Computed values

As measured, TlI (Pm-3m) has a zone-centre TO phonon of 52 cm⁻¹ (CsCl type). Within SCAN, CsCl-type TlI (Pm3̄m, no. 221) (remark: without LO-TO splitting) is found to have a maximum zone-center phonon frequency (no LO-TO splitting) of 22 cm⁻¹.

orthorhombic EuZnGeS₄ (Fddd, no. 70) was studied in r²SCAN0, where its spin magnetic moment of Eu equals 6.95 μB.

Ba2In2Se5 (Pbca) (on the r2SCAN+rVV10 structure) was studied in CAM-B3LYP, where its computed Eg (direct) equals 4.93 eV.

As measured, NaFeO2 (Pna21) has an ordered moment of 4.2 μB (β, for Fe, 290 K). beta-NaFeO₂ was studied in BLYP, where its spin magnetic moment of Fe equals 3.24 μB.

Experimentally, RbI (Fm-3m) has a bulk modulus of 10.6 GPa (rocksalt, 293 K). Within HSEsol, rock-salt RbI (Fm-3m) is found to have a bulk modulus B of 11 GPa.

Within GGA-PBE, green phase BaGd₂CuO₅ (remark: in its own antiferromagnetic order) is found to have a net magnetization of 0.0 μ_B/atom.

When AuSn4 (Ccce) is measured, a = 6.547, b = 11.757, c = 6.496 Å (X-ray diffraction, on the paper's own axes). eta-AuSn₄ (Ccce, no. 68) was studied in AM05, where its a equals 6.535 Å, its lattice parameter b equals 11.674 Å and its c equals 6.517 Å.

Within optB88-vdW, monoclinic ZnWO₄ (P2/c, no. 13) is found to have a computed Eg (direct) of 2.87 eV.

In the lab, Be2SiO4 (R-3) shows a volume of 8.82 Å³/atom (diffraction). phenacite (Be₂SiO₄) was studied in PBE0, where its V/N equals 9 Å³/atom.

Measurements on Cu2CdSiS4 (Pmn21) find a band gap of 2.45 eV (orthorhombic). Within GGA-PBEsol, wurtzite-stannite Cu₂CdSiS₄ is found to have a computed bandgap energy of 1.1 eV.

monoclinic K₃Nb₂AsSe₁₁ (Cc, no. 9) was studied in r²SCAN+D4, where its a equals 14.986 Å, its lattice parameter b equals 12.967 Å, its c equals 9.982 Å and its β equals 100.55 degrees.

Within BLYP, hexagonal ZrIrSn (P6̄2c, no. 190) is found to have a formation energy from the elements of -0.7 eV atom⁻¹.

tetragonal CsPb2Br5 (I4/mcm) was studied in r²SCAN0, where its polycrystalline shear modulus G equals 8.94 GPa, its isotropic Young's modulus equals 22.1 GPa, its isotropic Poisson's ratio equals 0.238, its c11 equals 31.2 GPa, its c12 equals 18.0 GPa and its c13 equals 7.1 GPa.

orthorhombic OsB₂ (Pmmn, no. 59) was studied in vdW-DF3-opt2, where its formation energy from the elements equals -0.2 eV atom⁻¹.

As measured, ZnCo2O4 (Fd-3m) has an optical gap of 2.26 eV (film, optical transmission). Within r²SCAN+U with independent particles and HSE06's gap, where absorption reaches 1 per μm, cubic ZnCo₂O₄ (Fd3̄m, no. 227) (based on the r²SCAN + U crystal structure) (remark: by direct transitions alone, 0.12 eV above the indirect gap) is found to have a computed Eg^opt of 4.07 eV.

Measurements on BiSBr (Pnma) find a formation enthalpy of -168.2 kJ/mol, or -0.5811 eV/atom (powder, 298 K, decomposition pressure measurements). demicheleite-(Br) (BiSBr) (Pnma, no. 62) was studied in r²SCAN, where its formation energy from the elements equals -0.6 eV atom⁻¹.